Computed values

crystal	symmetry	functional	remark	result	lab value
zinc-blende Sn0.5Ge0.5	-	PET-OMAD-S (machine-learned potential)	-	Voigt–Reuss–Hill shear modulus 24.98 GPa; polycrystalline Young's modulus (Hill) 64.08 GPa; largest normal-mode wavenumber at the simulation cell's Brillouin-zone center 226.7 cm⁻¹; ΔH_mix from the Fd-3m end members Ge and Sn 33.60 meV atom⁻¹; Voigt-Reuss-Hill Poisson ratio ν_VRH 0.283; v_L (polycrystal) 3.847 km s⁻¹	-
zinc-blende beryllium selenide	-	DFT (PBEsol)	-	Voigt–Reuss–Hill shear modulus 53.80 GPa; polycrystalline Young's modulus (Hill) 131.8 GPa; single-crystal elastic constant C11 131.6 GPa; single-crystal elastic constant C12 54.28 GPa; single-crystal elastic constant C44 67.12 GPa	-
ordered Cs0.5Rb0.5F	P4/mmm	PET-OMAD-S (machine-learned potential)	-	Voigt–Reuss–Hill shear modulus 12.66 GPa; polycrystalline Young's modulus (Hill) 32.73 GPa; largest normal-mode wavenumber at the simulation cell's Brillouin-zone center 174.2 cm⁻¹; mixing enthalpy with respect to Fm-3m CsF and Fm-3m RbF 12.66 meV atom⁻¹; Voigt-Reuss-Hill Poisson ratio ν_VRH 0.293; v_L (polycrystal) 3.145 km s⁻¹	-
ordered Ga0.5Al0.5P	P3m1	DFT (PBEsol)	-	Voigt–Reuss–Hill shear modulus 47.76 GPa; polycrystalline Young's modulus (Hill) 120.8 GPa; single-crystal elastic constant C11 155.9 GPa; single-crystal elastic constant C12 57.03 GPa; single-crystal elastic constant C13 41.01 GPa	-
TaWMo2	Fm-3m	PET-MAD-S 1.6 (machine-learned potential)	-	Voigt–Reuss–Hill shear modulus 96.97 GPa; polycrystalline Young's modulus (Hill) 250.5 GPa; single-crystal elastic constant C11 335.6 GPa; single-crystal elastic constant C12 132.7 GPa; single-crystal elastic constant C44 94.11 GPa; Voigt-Reuss-Hill Poisson ratio ν_VRH 0.292	-
Li (lithium metal)	Fm-3m	PET-OMAD-S (machine-learned potential)	-	Voigt–Reuss–Hill shear modulus 6.42 GPa; polycrystalline Young's modulus (Hill) 16.61 GPa; single-crystal elastic constant C11 17.18 GPa; single-crystal elastic constant C12 11.54 GPa; single-crystal elastic constant C44 11.03 GPa; Voigt-Reuss-Hill Poisson ratio ν_VRH 0.294	Li (Im-3m): shear modulus = 2.83 GPa (acoustic pulse-echo); Li (bcc, Im-3m): Young's modulus = 11.7 GPa, Poisson's ratio = 0.359
ordered Li2Se0.5S0.5	P4/mmm	DFT (PBEsol)	-	Voigt–Reuss–Hill shear modulus 29.96 GPa; polycrystalline Young's modulus (Hill) 71.41 GPa; largest normal-mode wavenumber at the simulation cell's Brillouin-zone center 491.7 cm⁻¹; mixing enthalpy with respect to Fm-3m Li2S and Fm-3m Li2Se 6.453 meV atom⁻¹; Voigt-Reuss-Hill Poisson ratio ν_VRH 0.192; v_L (polycrystal) 5.769 km s⁻¹	-
ScTi3N4	Pm-3m	PET-OMAD-S (machine-learned potential)	-	Voigt–Reuss–Hill shear modulus 180.1 GPa; polycrystalline Young's modulus (Hill) 433.7 GPa; largest normal-mode wavenumber at the simulation cell's Brillouin-zone center 652.5 cm⁻¹; mixing enthalpy with respect to Fm-3m TiN and Fm-3m ScN 15.60 meV atom⁻¹; Voigt-Reuss-Hill Poisson ratio ν_VRH 0.204; v_L (polycrystal) 9.598 km s⁻¹	-
Mg8Si3Ge	Pm-3m	DFT-LDA	-	Voigt–Reuss–Hill shear modulus 45.71 GPa; polycrystalline Young's modulus (Hill) 108.9 GPa; largest normal-mode wavenumber at the simulation cell's Brillouin-zone center 332.7 cm⁻¹; mixing enthalpy with respect to Fm-3m Mg2Si and Fm-3m Mg2Ge -0.076 meV atom⁻¹; Voigt-Reuss-Hill Poisson ratio ν_VRH 0.191; v_L (polycrystal) 7.121 km s⁻¹	-
TaWMoAl	F-43m	SevenNet-l3i5 (machine-learned potential)	-	Voigt–Reuss–Hill shear modulus 44.24 GPa; polycrystalline Young's modulus (Hill) 125.0 GPa; single-crystal elastic constant C11 261.2 GPa; single-crystal elastic constant C12 225.4 GPa; single-crystal elastic constant C44 79.70 GPa; Voigt-Reuss-Hill Poisson ratio ν_VRH 0.412	-
ordered Ge0.75Sn0.25	P-4m2	PET-OMAD-S (machine-learned potential)	-	Voigt–Reuss–Hill shear modulus 28.57 GPa; polycrystalline Young's modulus (Hill) 73.05 GPa; single-crystal elastic constant C11 97.79 GPa; single-crystal elastic constant C12 25.17 GPa; single-crystal elastic constant C13 41.74 GPa; single-crystal elastic constant C33 81.64 GPa	-
In3P2As	I-4m2	PET-OMat-S (machine-learned potential)	-	Voigt–Reuss–Hill shear modulus 29.07 GPa; polycrystalline Young's modulus (Hill) 73.94 GPa; single-crystal elastic constant C11 99.35 GPa; single-crystal elastic constant C12 21.60 GPa; single-crystal elastic constant C13 41.22 GPa; single-crystal elastic constant C33 78.94 GPa	-
ZrNbCN	P3m1	SevenNet-l3i5 (machine-learned potential)	-	Voigt–Reuss–Hill shear modulus 139.1 GPa; polycrystalline Young's modulus (Hill) 358.0 GPa; single-crystal elastic constant C11 454.1 GPa; single-crystal elastic constant C12 190.5 GPa; single-crystal elastic constant C13 184.7 GPa; single-crystal elastic constant C33 491.6 GPa	-
InGaN2	P-4m2	DFT (PBEsol)	-	Voigt–Reuss–Hill shear modulus 73.08 GPa; polycrystalline Young's modulus (Hill) 190.0 GPa; single-crystal elastic constant C11 279.5 GPa; single-crystal elastic constant C12 61.99 GPa; single-crystal elastic constant C13 130.2 GPa	-
TiRu3Ta2	P-3m1	MACE-MPA-0 (machine-learned potential)	-	Voigt–Reuss–Hill shear modulus 26.56 GPa; polycrystalline Young's modulus (Hill) 76.50 GPa; single-crystal elastic constant C11 273.5 GPa; single-crystal elastic constant C12 194.2 GPa; single-crystal elastic constant C13 173.3 GPa; single-crystal elastic constant C33 288.4 GPa	-
pyrite FeS2	Pa-3	DFT (PBEsol)	-	Voigt–Reuss–Hill shear modulus 151.8 GPa; polycrystalline Young's modulus (Hill) 356.6 GPa; single-crystal elastic constant C11 455.6 GPa; single-crystal elastic constant C12 46.26 GPa; single-crystal elastic constant C44 124.0 GPa	shear modulus = 125.8 GPa (pyrite, isotropic mean value for mineral), Young's modulus = 299.9 GPa (pyrite), C11 = 381.8 GPa (single crystal, 300 K), C12 = 32 GPa (single crystal, x-ray thermal diffuse scattering), C44 = 105.2 GPa (pyrite, single crystal, 298 K)
rock-salt strontium selenide	Fm-3m	DFT (PBEsol)	-	Voigt–Reuss–Hill shear modulus 29.16 GPa; polycrystalline Young's modulus (Hill) 72.03 GPa; single-crystal elastic constant C11 106.6 GPa; single-crystal elastic constant C12 14.66 GPa; single-crystal elastic constant C44 21.33 GPa	-
scheelite SrWO4	I41/a	PET-OMAD-S (machine-learned potential)	-	Voigt–Reuss–Hill shear modulus 30.36 GPa; polycrystalline Young's modulus (Hill) 79.54 GPa; single-crystal elastic constant C11 116.8 GPa; single-crystal elastic constant C12 64.02 GPa; single-crystal elastic constant C13 42.93 GPa; single-crystal elastic constant C33 101.0 GPa	-
ordered Ga0.5Al0.5N	R-3m	PET-MAD-S 1.6 (machine-learned potential)	-	Voigt–Reuss–Hill shear modulus 173.3 GPa; polycrystalline Young's modulus (Hill) 423.7 GPa; single-crystal elastic constant C11 546.0 GPa; single-crystal elastic constant C12 137.3 GPa; single-crystal elastic constant C13 80.79 GPa; single-crystal elastic constant C33 601.4 GPa	-
L1₂-ordered AgPt3	-	DFT (PBEsol)	doubtful	Voigt–Reuss–Hill shear modulus 74.86 GPa; Voigt-Reuss-Hill Poisson ratio ν_VRH 0.359; v_L (polycrystal) 4.254 km s⁻¹; v_t (polycrystal) 1.993 km s⁻¹; θ_D^el 269.3 K	-
CoPtCuAl3	P4mm	PET-OMat-S (machine-learned potential)	-	Voigt–Reuss–Hill shear modulus 37.66 GPa; polycrystalline Young's modulus (Hill) 104.2 GPa; single-crystal elastic constant C11 158.1 GPa; single-crystal elastic constant C12 149.8 GPa; single-crystal elastic constant C13 136.9 GPa; single-crystal elastic constant C33 180.8 GPa	-
Be3ZnSe4	P-43m	PET-OMAD-S (machine-learned potential)	-	Voigt–Reuss–Hill shear modulus 43.67 GPa; polycrystalline Young's modulus (Hill) 109.0 GPa; largest normal-mode wavenumber at the simulation cell's Brillouin-zone center 553.0 cm⁻¹; mixing enthalpy with respect to F-43m ZnSe and F-43m BeSe 20.75 meV atom⁻¹; Voigt-Reuss-Hill Poisson ratio ν_VRH 0.248; v_L (polycrystal) 5.289 km s⁻¹	-
Mg6BiAs3	Cm	PET-OMAD-S (machine-learned potential)	-	Voigt–Reuss–Hill shear modulus 18.72 GPa; polycrystalline Young's modulus (Hill) 49.38 GPa; largest normal-mode wavenumber at the simulation cell's Brillouin-zone center 323.8 cm⁻¹; mixing enthalpy with respect to P-3m1 Mg3Bi2 and P-3m1 Mg3As2 23.95 meV atom⁻¹; Voigt-Reuss-Hill Poisson ratio ν_VRH 0.319; v_L (polycrystal) 4.089 km s⁻¹	-
PdTe2	P-3m1	PET-OMAD-S (machine-learned potential)	-	Voigt–Reuss–Hill shear modulus 27.99 GPa; polycrystalline Young's modulus (Hill) 74.77 GPa; single-crystal elastic constant C11 131.0 GPa; single-crystal elastic constant C12 52.87 GPa; single-crystal elastic constant C13 58.11 GPa; single-crystal elastic constant C33 91.03 GPa	-